First-principles data

bismuth oxyselenide (space group No. 139) | PBE+D3 | volume 18.4 A^3/atom [expt.: volume = 18.49 Å³/atom (diffraction)]
antimony pentoxide (space group No. 15) | MACE-MPA-0 (a learned potential that was trained on PBE), at its own relaxed structure and not DFT's | volume 12.0 A^3/atom [expt.: volume = 11.37 Å³/atom (diffraction)]
α-cadmium sulfate (space group No. 31) | vdW-DF-cx | volume 12.2 A^3/atom [expt.: volume = 12.12 Å³/atom (diffraction)]
Mg2GeSe4 (space group No. 62) | DFT (r2SCAN) | volume 24.0 A^3/atom